Simulation summary

Hg (space group P6/mmm)
functional: DFT-PBE
cell volume per atom: 30.0 A^3/atom
measured: Hg (P21/c): volume 45.13 Å³/atom (diffraction)

fcc Ag, -3% biaxial strain in the (001) plane
functional: WC
ρλ figure of merit for basal-plane transport: 8.409 10⁻¹⁶ Ω m²
product of resistivity and electron mean free path along the c direction: 8.305 10⁻¹⁶ Ω m²
⟨σ_∥⟩ (tension positive): -3.286 GPa

rock-salt IRb (space group Fm3̄m), at 2 GPa
functional: PET-OMAD-S (machine-learned potential)
remark: without LO-TO splitting
top zone-centre optical mode: 97 cm^-1
measured: IRb (Fm-3m): highest zone-centre phonon 76 cm⁻¹ (film, far-infrared transmission)

HfPtSi (space group F-43m)
functional: HSE06@PBE
calculated E_g: 1.58 eV

Na2ClF (space group P4/mmm)
functional: DFT-PBEsol
remark: doubtful: the cell and its end members may not have kept one structure
energy of mixing ΔE_mix (reference states: NaCl and NaF, both in space group Fm3̄m): 127.8 meV per atom

ordered AlP₀.₅Sb₀.₅ (space group P4̄m2)
functional: DFT-PBEsol
formation energy per atom: -0.27 eV/atom

SnGe (space group Pmma)
functional: DFT-PBEsol
cell volume per atom: 28.5 A^3/atom

AgCu₂Ti (space group I4̄m2)
functional: EAM (force field)
remark: doubtful: it relaxed to a cell whose proportions differ from the given one's by over 8%
cell volume per atom: 15.1 A^3/atom